DFT results

* RuCu2Al3 in P4/mmm: LDA volume 12.7 Å³/atom
* SrHgO2 in R-3m: r²SCAN volume 20.4 Å³/atom; vs measured: SrHgO2 (P3221): volume 20.14 Å³/atom (diffraction)
* ordered AlSb0.25P0.75 in P-43m: GGA-PBEsol volume 22.4 Å³/atom
* W2Nb in I4/mmm: GGA-PBEsol volume 16.2 Å³/atom
* half-Heusler HfNiSi: GGA-PBE volume 16.2 Å³/atom
* BAlP2 in R3m: TPSS volume 16.1 Å³/atom
* PtCu in P63/mmc: r²SCAN volume 15.1 Å³/atom
* ZnO in F-43m, +1% biaxial strain in the (001) plane: GGA-PBEsol volume 11.8 Å³/atom; vs measured: unstrained ZnO (P63mc): volume 11.90 Å³/atom (293 K, diffraction)
* half-Heusler HfNiSn in F-43m: r²SCAN volume 18.7 Å³/atom; vs measured: volume 18.76 Å³/atom (diffraction)
* InGaN2 in P3m1: r²SCAN volume 13.6 Å³/atom
* Li2O in Fm-3m, at 2.5 GPa: GGA-PBE volume 8.2 Å³/atom; vs measured: Li2O (Fm-3m) at ambient pressure: volume 8.23 Å³/atom (diffraction)
* MgZn2O3 in I-4m2, [001] axis strained uniaxially by +3%: PET-MAD-S 1.6 (machine-learned potential) volume 11.9 Å³/atom